DFT results

Formula, Symmetry, System, lab value, Functional, Remark, Result
Rb3MnO4, I-42m, -, -, GGA-PBEsol, -, largest spin moment on one atom 1.588 μB
CrRuP, Pnma, at a pressure of 2.5 GPa, -, LMBJ, -, largest spin moment on one atom 2.661 μB
CuCl2 (copper(II) chloride), -, "two-dimensional (2D) nanosheet, +1.2% in-plane uniaxial strain perpendicular to the shortest lattice vector", -, r²SCAN, -, "largest spin moment on one atom 0.550 μB; energy relative to the unstrained cell -0.036 meV/atom; uniaxial stress, positive in tension 0.131 N/m"
Zn2MnPN4, Amm2, -, -, r2SCAN-L, -, largest spin moment on one atom 3.511 μB
Cs2VCl5Br, I4mm, -, -, HSE, -, largest spin moment on one atom 1.182 μB
ZnCrO2, Cmmm, -, -, HSE, doubtful: the result may have an error that comes from the set-up or the analysis, largest spin moment on one atom 3.254 μB
CrSBr (chromium sulfide bromide), Pmmn, -, "ordered moment = 3.09 μB (for Cr, at 1.8 K, by neutron diffraction, on a powder)", rev-vdW-DF2, -, largest spin moment on one atom 2.885 μB; magnetocrystalline anisotropy (positive for an easy axis) -0.028 meV/atom; magnetocrystalline anisotropy per volume (positive for an easy axis) -0.200 MJ/m³; orbital moment of the most magnetic element -0.010 μB
CoRhCl6, R-3, -, -, HSE, -, largest spin moment on one atom 2.645 μB
C10H22MnN4O16P4, P-1, -, -, rVV10, -, largest spin moment on one atom 4.326 μB
Sr2CuSeO6, I4/m, on the lattice of Sr2CuTeO6, -, r²SCAN, -, largest spin moment on one atom 0.614 μB
CrSiTe3, R-3, -, "ordered moment = 2.8 μB (rhombohedral van der Waals layered, single crystal, for Cr, 2 K, isothermal magnetization)", DFT-LDA, -, largest spin moment on one atom 2.852 μB
LaFe2BiO6, R-3, -, -, DFT-LDA, not the ground state, largest spin moment on one atom 4.002 μB
C10H24Cu2N4O8, P-1, at a pressure of 0.5 GPa, -, r2SCAN+D3(BJ), not the ground state, largest spin moment on one atom 0.639 μB
3R-cuprous ferrite, -, -, "ordered moment = 4.4 μB (for Fe, by neutron diffraction)", r2SCAN+SOC, -, "largest spin moment on one atom 4.100 μB; largest orbital moment on one atom, in size 0.021 μB"
Ba2NbMoO6, Fm-3m, at a pressure of 20 GPa, -, AM05, not the ground state, largest spin moment on one atom 0.000 μB
Hf2VS6, R-3, at a pressure of 3 GPa, -, HSE12s, -, largest spin moment on one atom 1.717 μB